First-principles data

Crystal, Symmetry, Case, Method, Remark, Result, measured
α-Sr2VO4, I4/mmm, "neutral V interstitial, 35-atom cell", DFT (PBEsol), doubtful, largest single-site spin moment (m_max) 1.354 μB, -
alpha-quartz silicon(IV) oxide, P3_221, "N-for-O substitution, with 16.7% nitrogen", DFT (PBEsol), doubtful, largest single-site spin moment (m_max) 0.514 μB, -
MnSe2O6, P21/c, -, DFT (PBEsol), -, largest single-site spin moment (m_max) 2.673 μB, -
CaLaAlO4, I4mm, "neutral Ca-site vacancy, 35 atoms/cell", rSCAN, -, largest single-site spin moment (m_max) 0.165 μB, -
vanadium oxymonochloride, Pmmn, "2D sheet, thickness 1 layer", LDA+U, -, largest single-site spin moment (m_max) 1.856 μB, -
H4MnO2Cl2, C2/m, -, optB86b-vdW, not the ground state, largest single-site spin moment (m_max) 4.458 μB, -
rhombohedral dichromium trisulfide, -, -, DFT (PBEsol), -, largest single-site spin moment (m_max) 2.474 μB, "ordered moment 1.72 μB (β, for Cr, 4.2 K, Cr I site)"
Al6P2AsSb3, Pmm2, "Ru substituting for Al (site 5 of 6), 1 in 24", DFT (r2SCAN), -, largest single-site spin moment (m_max) 0.612 μB, -
tolbachite (copper dichloride), -, "2D sheet, thickness 1 layer", DFT (LDA), -, largest single-site spin moment (m_max) 0.374 μB, -
CsCrS2, R-3m, -, DFT (PBEsol), -, largest single-site spin moment (m_max) 2.731 μB, -
willemite-II trisilicon tetranitride, I-43d, "Ga-for-Si substitution, 1 out of 12", DFT (PBE), -, largest single-site spin moment (m_max) 0.071 μB, -
ZrSi5C6, R3, "neutral Si vacancy (site 3 of 3), 24-atom cell", revPBE, -, largest single-site spin moment (m_max) 0.314 μB, -
copper chromium disulfide, R3m, "(11-20) facet, d_slab = 6.9 Å", WC, -, largest single-site spin moment (m_max) 2.735 μB, -
LaSc2RuO6, R3, -, DFT (r2SCAN), -, largest single-site spin moment (m_max) 0.625 μB, -
manganese dichloride, Ccce, -, vdW-DF-cx, -, largest single-site spin moment (m_max) 4.460 μB, -
ordered W0.5Mo0.5Se0.25Te1.75, P3m1, "neutral W-site vacancy (next to 3 Se and 3 Te), 36 atoms/cell", DFT (LDA), -, largest single-site spin moment (m_max) 0.001 μB, -
FePS3, C2/m, -, DFT (LDA), -, largest single-site spin moment (m_max) 2.865 μB, "ordered moment 4.52 μB (monoclinic layered, single crystal, for Fe, 2 K, single-crystal neutron diffraction)"
SbNiO3, R3, -, DFT (PBE), -, largest single-site spin moment (m_max) 1.442 μB, -
ordered In0.5Ga0.5S, Pmn2_1, "neutral Ga-site vacancy, 32 atoms/cell", mBJ, -, largest single-site spin moment (m_max) 0.378 μB, -
rutile vanadium(IV) oxide, -, -, hybrid DFT (HSE06), -, largest single-site spin moment (m_max) 1.025 μB, -
Ga3FeO6, R3, -, DFT (PBEsol), -, largest single-site spin moment (m_max) 3.980 μB; mixing enthalpy with respect to R-3c Fe2O3 and R-3c Ga2O3 52.58 meV per atom, -
CoFe2O4, Fd-3m, -, PBE+U, -, largest single-site spin moment (m_max) 4.149 μB, -
Na3Cl2I, P-3m1, "Se-for-I substitution, 1 out of 4", RPBE+D3, -, largest single-site spin moment (m_max) 0.444 μB, -
MnBiSe2I, C2/m, -, SCAN, -, largest single-site spin moment (m_max) 4.410 μB, -
O3-type sodium thiochromite, -, "(11-20) facet, d_slab = 7.1 Å", BLYP, -, largest single-site spin moment (m_max) 2.933 μB, -
chromium silicon tritelluride, R-3, -, rev-vdW-DF2, -, largest single-site spin moment (m_max) 3.020 μB, "ordered moment 2.8 μB (rhombohedral van der Waals layered, single crystal, for Cr, 2 K, isothermal magnetization)"
CuZnO2, -, "(110) thin film, ~8 Å thick ({110} of the parent tetragonal lattice), outermost Cu replaced by Pb", DFT (LDA), -, largest single-site spin moment (m_max) 0.479 μB, -
rutile-type vanadium difluoride, -, with +0.5% equibiaxial strain applied parallel to (001), DFT (PBE), -, largest single-site spin moment (m_max) 3.081 μB, -
A-gadolinium(III) oxide, -, "(0001) facet, d_slab = 11.9 Å", DFT (PBE), -, largest single-site spin moment (m_max) 6.772 μB, -
V3Al, Pm-3n, "Pb-for-Al substitution, 1 out of 8", DFT (PBEsol), -, largest single-site spin moment (m_max) 0.000 μB, -
CrPtSe4, -, 2D sheet, DFT (PBE), -, largest single-site spin moment (m_max) 2.533 μB, -
V6GaGe, Pm-3, -, DFT (PBEsol), -, largest single-site spin moment (m_max) 0.153 μB, -